| formula | symmetry | case | method | remark | result | measured |
|---|---|---|---|---|---|---|
| B1 zinc oxide | - | at 3 GPa | PET-OMAD-S (machine-learned potential) | - | atomic volume 10 Å³/atom | ZnO (P63mc) at ambient pressure: volume 11.90 Å³/atom (298 K, diffraction) |
| c-boron nitride | - | - | PBEsol | - | m_h* (harmonic average over directions) 0.518 m_0; G_VRH 388.2 GPa; VRH-averaged elastic modulus E 872.0 GPa; elastic stiffness c11 792.2 GPa; elastic stiffness c12 182.2 GPa | shear modulus 399 GPa (zincblende, single crystal, Brillouin scattering), Young's modulus 850 GPa (cubic, ceramic, 298 K), C11 820 GPa, C12 190 GPa (cubic, 298 K) |
| B2 MgLa | Pm-3m | -2% uniaxial strain along [001] | PBEsol | - | intrinsic resistivity at 300 K 41 μΩ-cm | - |
| cubic lithium fluoride | Fm-3m | +0.5% biaxial strain in the (111) plane | revPBE | doubtful | m_h* (harmonic average over directions) 2.376 m_0 | - |
| rhombohedral germanium telluride | - | -2% biaxial strain in the (0001) plane | PBEsol | - | G_VRH 34.34 GPa; VRH-averaged elastic modulus E 82.34 GPa; elastic stiffness c11 107.0 GPa; elastic stiffness c12 19.36 GPa; elastic stiffness c13 28.84 GPa; elastic stiffness c33 55.95 GPa | unstrained GeTe (R3m): shear modulus 23.4 GPa (ultrasonic pulse-echo time of flight); unstrained GeTe (rhombohedral, R3m): Young's modulus 58.5 GPa (ceramic, 300 K, derived from ultrasonic sound velocities) |
| trigonal ordered Sn0.25Si0.75 | P3m1 | on the lattice of GeSi3 | SCAN | doubtful | average DOS within approximately ±0.2 eV of the Fermi level 0.060 states/eV per atom | - |
| delafossite ScCuO2 | R-3m | - | r²SCAN | - | electron effective mass m* 0.70 m_0 | - |
| tetragonal Ti2Mo2CN | I-4m2 | - | r²SCAN | - | E_form -0.7 eV atom⁻¹ | - |